MgTe (R-3m), -1% uniaxial strain along [11-20]; PET-OMat-S+D3(BJ) (machine-learned potential); strain energy 0.462 meV/atom; uniaxial normal stress (compression negative) -0.434 GPa
CrAu4 (C2/m); LDA; near-Fermi-level density of states (DOS, window half-width ≈ 0.4 eV) 0.529 states/eV per atom; highest spin magnetic moment among all atomic sites 3.364 μ_B [experimental value: CrAu4 (Au4X structure, I4/m): ordered moment = 3.2 μB (for Cr, literature magnetic measurement)]
KBaHgBi (F-43m); PET-MAD-S 1.6 (machine-learned potential); bulk modulus 22 GPa
SrPdP (P6_3/mmc); TPSS; near-Fermi-level density of states (DOS, window half-width ≈ 0.2 eV) 0.590 states/eV per atom
LiSr4B3N6 (Im-3m); r2SCAN0; computed E_gap 4.23 eV
tricopper silicide (Cmmm); LDA; near-Fermi-level density of states (DOS, window half-width ≈ 0.2 eV) 0.259 states/eV per atom; mean Fermi velocity ⟨vF⟩ 9.465 10⁵ m/s
GaAlNAs (P3m1), at 9 GPa; TM; near-Fermi-level density of states (DOS, window half-width ≈ 0.2 eV) 0.131 states/eV per atom
Cs2HgGeSe4 (I-42m); PBEsol; mean atomic volume 31.6 Å3/atom
CaZr2SeO8 (Cmmm); HSE06; computed minimum direct energy gap 3.555 eV
Mg3AlGaO6 (R3m); MACE-MPA-0 (machine-learned potential); Hill-averaged shear modulus GH 42.25 GPa; modulus of elasticity (Hill average) 115.7 GPa; c11 205.5 GPa; c12 152.9 GPa; c13 89.55 GPa; c33 255.4 GPa
Pb2Ge3C (Cm), at 2 GPa; LDA; near-Fermi-level density of states (DOS, window half-width ≈ 0.2 eV) 0.136 states/eV per atom
Hf3InB (Pm-3m); r2SCAN+SOC; mean atomic volume 19.2 Å3/atom
Ba2TaVN6 (Amm2); r2SCAN; mean atomic volume 16.7 Å3/atom
wurtzite InSb (P63mc); r2SCAN (remark: without LO-TO splitting); top zone-centre optical mode 176 1/cm [experimental value: InSb (F-43m): highest zone-centre phonon = 179.5 cm⁻¹ (300 K, THz-TDS and far-FTIR reflectivity)]
KMg4P3 (P4/mmm); AM05; bulk modulus 29 GPa
CaCu2P (I-4m2); r2SCAN; bulk modulus 81 GPa